| crystal | symmetry | case | functional | remark | average volume per atom [A^3/atom] | experiment |
|---|---|---|---|---|---|---|
| Ru2Rh | R32 | - | PET-OMat-S (machine-learned potential) | - | 13.8 | - |
| GeH6Na2O6 | R-3, rhombohedral | - | SevenNet-l3i5 (machine-learned potential) | doubtful: it relaxed to a cell whose proportions differ from the given one's by over 8% | 8.8 | - |
| niobium molybdenum silicide (Nb2MoSi6) | C222, orthorhombic | - | LDA | - | 13.8 | - |
| potassium copper chloride (KCuCl2) | R-3m, rhombohedral | +2% equibiaxial strain in (0001) | LDA | - | 32.7 | - |
| FeSi-type ruthenium monosilicide | P213, cubic | +0.5% [110] uniaxial strain | PET-MAD-S 1.6 (machine-learned potential) | - | 13.1 | - |
| AgZnPO4 (silver zinc phosphate) | I-4, tetragonal | +1.6% equibiaxial strain in (001) | MS0 | - | 14.5 | unstrained AgZnPO4 (P21/c): volume 14.08 Å³/atom (296 K, diffraction) |
| Rb2AuCuSe2 | C2/m | - | PBEsol | - | 33.5 | - |
| In4PSb3 | Cm, monoclinic | - | r²SCAN+rVV10 | - | 32.2 | - |
| AsHHgSi | P3m1, trigonal | - | LDA | - | 20.8 | - |
| sodium magnesium titanium selenide (Na2MgTiSe4) | I-4, tetragonal | pressure: 1 GPa | LDA | doubtful: it relaxed to a cell whose proportions differ from the given one's by over 8% | 25.8 | - |
| gallium aluminum nitride (GaAlN2) | P-4m2, tetragonal | +1.6% equibiaxial strain in (001) | PET-OMat-S (machine-learned potential) | - | 11.4 | - |
| Cs2ZnSi | Cmcm | - | LDA | - | 34.6 | - |
| indium gallium aluminum nitride (InGaAl4N6) | Cm, monoclinic | - | vdW-DF3-opt2 | - | 11.5 | - |
| Ge2LaPdSi | I4mm, tetragonal | - | OFR2 | - | 19.2 | - |
| magnesium zinc oxide (MgZnO2) | P-4m2, tetragonal | +1% [001] uniaxial strain | PET-MAD-S 1.6 (machine-learned potential) | - | 11.8 | - |
| BaTa2O6 | P-31m | - | PET-OMat-S (machine-learned potential) | - | 16.1 | - |